Simulation summary

[HSEsol] tetragonal Cu₂PdCoN [P4/mmm, no. 123]: largest spin moment on one atom = 1.982 μB
[DFT (r2SCAN)] rhombohedral InMn₂SbO₆ [R3, no. 146], in the Mg₂InSbO₆ lattice: largest spin moment on one atom = 4.278 μB; vs measured: unstrained InMn2SbO6 (alloy, R3): ordered moment = 3.2 μB (for Mn, 2 K, neutron powder diffraction)
[hybrid DFT (HSE06)] tetragonal Sn₂Ni₂CaO₇ [I4/mmm, no. 139] (remark: not the ground state): largest spin moment on one atom = 1.749 μB
[hybrid DFT (HSE06)] rhombohedral FeMnO₃ [R3, no. 146]: largest spin moment on one atom = 4.268 μB
[DFT (r2SCAN)] ErPtBi [F-43m], -2% biaxial strain in the (001) plane: largest spin moment on one atom = 2.846 μB, energy relative to the unstrained cell = 10.48 meV/atom, mean in-plane stress, positive in tension = -3.433 GPa
[optB88-vdW] CaMnSn [P4/nmm]: largest spin moment on one atom = 3.603 μB
[mBJ] rhombohedral CrZnF₆ [R-3, no. 148], uniaxial strain ∥ [0001]: +2.4%, transverse dimensions constant: largest spin moment on one atom = 1.598 μB
[DFT (r2SCAN)] MnHgS2 [P3m1], on the lattice of CdHgS2: largest spin moment on one atom = 4.516 μB
[DFT (PBEsol)] BeMn3Te4 [P3m1], on the lattice of BeCd3Te4: largest spin moment on one atom = 4.506 μB
[DFT (r2SCAN)] monoclinic MoF₂Cl₂ [P2/c, no. 13], 4.5 GPa (remark: doubtful: differences from other cells or methods may come from unequal k-meshes, smearings or other settings): largest spin moment on one atom = 1.173 μB
[TASK] Na3MnH6 [R-3], -3.6% biaxial strain in the (11-20) plane, other dimensions held: largest spin moment on one atom = 3.600 μB
[rVV10+U] rhombohedral MnCoO₃ [R3, no. 146], in the CoNbO₃ lattice: largest spin moment on one atom = 3.309 μB
[DFT-LDA] rhombohedral IrRbF₆ [R-3m, no. 166], in the KIrF₆ lattice: largest spin moment on one atom = 1.151 μB
[r2SCANh] tetragonal MoFr₂OI₅ [I4mm, no. 107], -3% uniaxial strain parallel to [110] (remark: not the ground state): largest spin moment on one atom = 0.473 μB, energy relative to the unstrained cell = 1.152 meV/atom, uniaxial stress, positive in tension = -0.273 GPa
[revM11] rhombohedral MnNaCl₃ [R-3, no. 148]: largest spin moment on one atom = 4.629 μB
[DFT-LDA] monoclinic MnCd₂I₅Cl [Cm, no. 8], +1.5% uniaxial strain parallel to [100]: largest spin moment on one atom = 4.505 μB, energy relative to the unstrained cell = 0.971 meV/atom, uniaxial stress, positive in tension = 0.704 GPa
[r2SCAN+D3(BJ)] HfV2O4 [I41/amd]: largest spin moment on one atom = 2.127 μB
[rVV10+SOC] triclinic MnC₂N₂S₂ [P-1, no. 2]: largest spin moment on one atom = 4.215 μB, largest orbital moment on one atom, in size = 0.001 μB; vs measured: MnC2N2S2 (C2/m): ordered moment = 4.02 μB (for Mn, 1.5 K, neutron powder diffraction)
[r2SCAN+D3(BJ)] rhombohedral VLa₂CdO₆ [R-3, no. 148], in the MgLa₂VO₆ lattice: largest spin moment on one atom = 0.796 μB
[hybrid DFT (HSE06)] triclinic FeC₂N₂S₂ [P-1, no. 2]: largest spin moment on one atom = 3.414 μB; vs measured: FeC2N2S2 (C2/m): ordered moment = 4.95 μB (for Fe, 10 K, neutron powder diffraction)
[HSE03] 2H-VSe₂: largest spin moment on one atom = 1.249 μB
[DFT-LDA] tetragonal O [P4₂/mnm, no. 136], 4.5 GPa: largest spin moment on one atom = 0.533 μB
[DFT (r2SCAN)] cubic perovskite VCsF₃: largest spin moment on one atom = 2.463 μB
[PBEsol+U] tetragonal Mn₂GeSe₄ [I-42m, no. 121]: largest spin moment on one atom = 4.395 μB